Simulation summary

Within HSE06, Ag3 N1 O3 Se1 (R3c, No. 161) is found to have a theoretical lowest direct bandgap of 2.23 eV, a theoretical density of 6.14 g/cm3 and a decomposition energy ΔE_d (compound minus competing phases) of 334 meV per atom.
Within HSE06, Cu2 Mg1 S4 Si1 (I-42m, No. 121) is found to have a theoretical lowest direct bandgap of 2.96 eV, a theoretical density of 3.38 g/cm3 and a decomposition energy ΔE_d (compound minus competing phases) of -23 meV per atom. Experimentally, Cu2 Mg1 S4 Si1 (phase not stated) has a density of 3.392 g/cm³ (X-ray density, orthorhombic). Experimentally, Cu2 Mg1 S4 Si1 (Pmn21) has a band gap of 3.2 eV (powder, UV/Vis/NIR diffuse reflectance).
Within r2SCAN, the (100) face of Hf2 O1 Zr2 (P4/mmm, No. 123) is found to have a non-dissociative N2 adsorption energy with the r2SCAN functional of -3.91 eV.
Within r2SCAN, the (0001) face of Ge3 Th1 Ti1 (P63/mmc, No. 194) is found to have a work function of 3.29 eV.
O16 Pd1 Zr7 (P1, No. 1) was studied in a learned potential, harmonic, on a structure that the potential relaxed and DFT didn't, where its lowest Γ-point optical phonon frequency from a machine-learned potential (negative if imaginary) equals 117 cm^-1, its highest Γ-point phonon frequency without LO-TO splitting (machine-learning potential) equals 765 cm^-1, its MLIP-predicted frequency of the softest cell-doubling mode (negative for an unstable mode) equals 85 cm^-1, its frequency of the most unstable phonon mode with a machine-learned interatomic potential (negative, or 0 if all modes are stable) equals 0 cm^-1, its phonon ω_max (MLIP) equals 804 cm^-1 and its average phonon frequency from a machine-learning interatomic potential equals 387 cm^-1.
Within r2SCAN, Mn12Fe17 (I-43m) is found to have an E_f of 0.18 eV/atom.
Within a calculation of effective masses (r2SCAN on HSE06's structure, without spin-orbit coupling), Ag2 S3 Si1 (P21/c, No. 14) is found to have an electron density-of-states effective mass of 0.27 m_e, a DOS effective mass m_d* for holes of 3.83 m_e, a direction-averaged hole mass of 2.11 m_e, a minimum CB to CB+1 separation ΔE_min around the CBM of 1.10 eV, a lightest principal electron mass of 0.26 m_e and a maximum directional electron effective mass of 0.31 m_e.
Bi1 Ca1 La1 O6 Sr1 (Pc, No. 7) was studied in r2SCAN, where its ε_∞ (r2SCAN) equals 4.16.